DFT results

Compound & Symmetry & Theory & V/N [Å³/atom] & observed \\
\hline
K6O7Si2 & P2_1/c & r2SCAN+rVV10 & 16 & volume = 17.05 Å³/atom (diffraction) \\